First-principles data

Within DFT (PBEsol), ZrIr2 (space group I41/amd) is found to have an atomic volume of 15.9 A^3/atom. Measurements on ZrIr2 (Fd-3m) find a volume of 16.61 Å³/atom (diffraction). Within r2SCAN meta-GGA, Na2LiBa3SbBi2 (space group Amm2) is found to have an atomic volume of 35.8 A^3/atom. Ta2Nb2Ru5Co (space group Cm) was studied in PET-OMat-S (machine-learned potential), where its atomic volume equals 15.3 A^3/atom. Sc4Hf3ZrIr4Co4 (space group P-43m) was studied in DFT (PBEsol), where its atomic volume equals 15.9 A^3/atom. MgPbSe2 (space group C2/m) was studied in DFT (PBEsol), where its atomic volume equals 24.6 A^3/atom. Within r2SCAN meta-GGA, HfPdSb (space group Pnma) is found to have an atomic volume of 19.3 A^3/atom. Zr5Mo (space group P4/mmm) was studied in r2SCAN+SOC, where its atomic volume equals 21.8 A^3/atom. CdGa2HfO6 (space group P-3m1) was studied in r2SCAN+D3(BJ)-ATM, where its atomic volume equals 11.7 A^3/atom. Ag2AlGaTe4 (space group P21) was studied in r2SCAN meta-GGA, where its atomic volume equals 30.1 A^3/atom. Within Stillinger-Weber (force field), CdHg4Se3Te2 (space group Imm2) is found to have an atomic volume of 30.3 A^3/atom. MgGa8 (space group I4/mmm) was studied in HISS, where its atomic volume equals 18.2 A^3/atom. Al4Te4BrClI2 (space group P1) was studied in HSE06+D3, where its atomic volume equals 37.1 A^3/atom. HfNbTi3C5 (space group I4mm) was studied in SevenNet-0 (machine-learned potential), where its atomic volume equals 11.0 A^3/atom. Ag5ZnAs (space group P4/mmm) was studied in r2SCAN meta-GGA, where its atomic volume equals 18.3 A^3/atom. Within MACE-MPA-0+D3(BJ) (machine-learned potential), Na3BiO4 (space group I4/mmm) is found to have an atomic volume of 13.1 A^3/atom. Measurements on Na3BiO4 (P2/c) find a volume of 13.08 Å³/atom (diffraction). Os4SiGe3 (space group R3) was studied in DFT (PBEsol), where its atomic volume equals 14.3 A^3/atom. Ti4CuBi2 (space group I4/mcm) was studied in DFT (PBEsol), where its atomic volume equals 18.9 A^3/atom. Ba5O4 (space group I4/m) was studied in AM05, where its atomic volume equals 23.8 A^3/atom. Within DFT (PBEsol), Fe2Co3Sb4 (space group Cm) is found to have an atomic volume of 16.7 A^3/atom. Ti2Co5Cu (space group I4/mmm) was studied in r2SCAN meta-GGA (remark: doubtful), where its atomic volume equals 11.6 A^3/atom. Within HSE06 hybrid DFT, CuGaSTe (space group Cc) is found to have an atomic volume of 22.8 A^3/atom. W2SnS4Se2 (space group P1) was studied in rev-vdW-DF2, where its atomic volume equals 20.6 A^3/atom. CuAg4 (space group Immm) was studied in r2SCAN meta-GGA, where its atomic volume equals 16.2 A^3/atom. WPt2Cu (space group P4/mmm) was studied in DFT (PBEsol), where its atomic volume equals 14.2 A^3/atom.